Ge2STe [R3m], +0.75% biaxial strain in the (0001) plane by rev-vdW-DF2 => calculated min. direct gap 0.616 eV
defect chalcopyrite CdGa2Te4 [I-4] by PBE => atomic volume 33.7 A^3/atom; vs experiment: volume 31.32 Å³/atom (diffraction)
tetragonal Ga2AlN3 (gallium aluminum nitride) [I-4m2], -0.5% biaxial strain in the (001) plane by HSE06 => calculated min. direct gap 3.788 eV; vs experiment: Ga2AlN3 (alloy, P63mc): band gap 4.09 eV (film, photoluminescence peak)
α-Li2O, +0.75% shear strain between [001] and [110] by PET-OMat-S (machine-learned potential) => frequency of the lowest Γ-point optical mode (negative values denote imaginary frequencies) 432.4 cm^-1, orientation-averaged phonon thermal conductivity at 300 K 20.06 W m-1 K-1, mean phonon thermal conductivity κ_ph at 300 K, excluding phonon-isotope scattering 20.73 W m-1 K-1
LiF (lithium fluoride) by HSE06@PBE => calculated band gap E_g 11.44 eV; vs experiment: band gap 13.6 eV (direct)
chalcopyrite CdSiAs2 [I-42d] by PET-OMAD-S (machine-learned potential) => second-order elastic constant C44 40.76 GPa, Hill-averaged Poisson ratio 0.293, longitudinal sound velocity v_l (polycrystalline) 4.587 km s⁻¹, v_t (polycrystal) 2.481 km s⁻¹, θ_D from the mean sound velocity 286.8 K
hexagonal intermetallic AgSn3 [P-6m2] by PET-OMat-S (machine-learned potential) => VRH shear modulus G 12.42 GPa, E_VRH 34.47 GPa, second-order elastic constant C11 71.32 GPa, second-order elastic constant C12 48.08 GPa, second-order elastic constant C13 37.83 GPa, second-order elastic constant C33 72.19 GPa
MoHfC2 [P-3m1], on the lattice of MoVC2 by PBEsol => calculated band gap E_g 0.00 eV
hawleyite (CdS) by PBEsol => hole effective mass m_h* harmonically averaged over directions 0.264 m0, VRH shear modulus G 17.50 GPa, E_VRH 47.95 GPa, second-order elastic constant C11 74.34 GPa, second-order elastic constant C12 55.08 GPa; vs experiment: CdS (P63mc): hole mass 0.8 m_e (density-of-states), Young's modulus 42 GPa; CdS (hexagonal, P63mc): shear modulus 15 GPa (polycrystal, 293 K)
CsCl-type AlRu by r2SCAN => DOS within ~0.4 eV of E_F 0.702 states/eV per atom, free-carrier plasma energy averaged over all directions 8.037 eV, direction-averaged ρλ 5.542 10⁻¹⁶ Ω m²
LiTiTe2 [P-3m1] by LDA+U => DOS within ~0.2 eV of E_F 0.280 states/eV per atom, Fermi-surface average of v_F 2.013 10⁵ m/s, spin polarization around the Fermi energy 96.44 %, largest local spin magnetic moment μ_spin 0.907 μB
Lu [P63/mmc], +3% biaxial strain in the (0001) plane, other dimensions held by PBE => calculated band gap E_g 0.00 eV; vs experiment: unstrained Lu (P63/mmc): band gap 0 eV (a metal, no gap)
cubic Ta [Im-3m], +1% biaxial strain in the (001) plane by PBEsol => crystal density 16.87 g/cm³, ⟨d_NN⟩ 2.850 Å, shortest Ta nearest-neighbour distance 2.850 Å, longest Ta bond length in the first coordination shell 2.850 Å, (001) out-of-plane strain -1.188 %; vs experiment: unstrained Ta (Im-3m): density 16.6 g/cm³ (bulk)
antiperovskite Ca3NSb, +1.6% uniaxial strain along [001] by TASK => hole effective mass m_h* harmonically averaged over directions 0.276 m0
Ag [Fm-3m], +1.5% biaxial strain in the (001) plane, other dimensions held by revPBE => Fermi-surface average of v_F 13.99 10⁵ m/s, free-carrier plasma energy averaged over all directions 8.898 eV, free-carrier plasma energy in the ab plane 8.898 eV, intraband plasma frequency ω_p (E ∥ c) 8.899 eV, direction-averaged ρλ 8.933 10⁻¹⁶ Ω m², basal-plane ρλ 8.929 10⁻¹⁶ Ω m²; vs experiment: unstrained Ag (Fm-3m): plasma energy 9 eV (approximate, Drude plasma energy), plasma energy 9.2 eV (Drude plasma energy)
tetragonal InAlP2 (indium aluminum phosphide) [P-4m2] by PBEsol => v_t (polycrystal) 3.197 km s⁻¹, θ_D from the mean sound velocity 374.6 K
trigonal ScYAlN3 (scandium yttrium aluminum nitride) [P3m1] by PBEsol => calculated min. direct gap 1.393 eV
AlB2-type HfB2 [P6/mmm], at 10 GPa by r2SCAN => DOS within ~0.2 eV of E_F 0.093 states/eV per atom, free-carrier plasma energy averaged over all directions 4.933 eV, free-carrier plasma energy in the ab plane 5.022 eV, intraband plasma frequency ω_p (E ∥ c) 4.752 eV, direction-averaged ρλ 21.29 10⁻¹⁶ Ω m², basal-plane ρλ 20.57 10⁻¹⁶ Ω m²
tetragonal intermetallic NbCoCuAl [P4mm] by MACE-MPA-0 (machine-learned potential) => second-order elastic constant C44 96.80 GPa, Hill-averaged Poisson ratio 0.299, longitudinal sound velocity v_l (polycrystalline) 5.914 km s⁻¹, v_t (polycrystal) 3.164 km s⁻¹, θ_D from the mean sound velocity 442.9 K
ThCr2Si2-type Co2SrSi2 [I4/mmm], on the lattice of LaCo2Si2 by LAK => calculated band gap E_g 0.00 eV
cooperite (PtS), +0.5% uniaxial strain along [001] by PBEsol => atomic volume 18.3 A^3/atom; vs experiment: unstrained PtS (P42/mmc): volume 18.36 Å³/atom (diffraction)
tetragonal RuIrSi2 (ruthenium iridium silicide) [P4/mmm], on the lattice of RuCoSi2 by LDA => calculated band gap E_g 0.00 eV
C15 Ir2Sr, -3% biaxial strain in the (001) plane by LDA => DOS within ~0.2 eV of E_F 1.022 states/eV per atom
tetragonal B2NP [P-4m2], -1% uniaxial strain along [001] by GFN1-xTB (tight binding) => atomic volume 8.8 A^3/atom
tetra-auricupride (CuAu) by r2SCAN => atomic volume 14.5 A^3/atom; vs experiment: volume 14.39 Å³/atom (diffraction)
rock-salt LiI, -0.75% biaxial strain in the (001) plane by LDA => calculated band gap E_g 4.27 eV; vs experiment: unstrained LiI (rock salt, Fm-3m): band gap 6.1 eV (mostly low-temperature values)
2H-SiC [P63mc] by PBEsol0 => calculated min. direct gap 5.763 eV; vs experiment: SiC (cubic, F-43m): smallest direct gap 6.0 eV (300 K)
chalcopyrite AlGaAs2 by LDA => hole effective mass m_h* harmonically averaged over directions 0.145 m0
B2 InRh by PBEsol (remark: without LO-TO splitting) => top zone-centre optical mode 179 cm^-1
tetragonal YC2 [I4/mmm] by r2SCAN => basal-plane ρλ 12.15 10⁻¹⁶ Ω m², ρλ along the c-axis 7.876 10⁻¹⁶ Ω m²
tetragonal ZrO2 (zirconium oxide) [P42/nmc], +2% uniaxial strain along [110] by LDA => effective mass of electrons 0.71 m0
orthorhombic intermetallic Ca2Pd2Mg [Immm] by PET-OMAD-S (machine-learned potential) (remark: without LO-TO splitting) => top zone-centre optical mode 287 cm^-1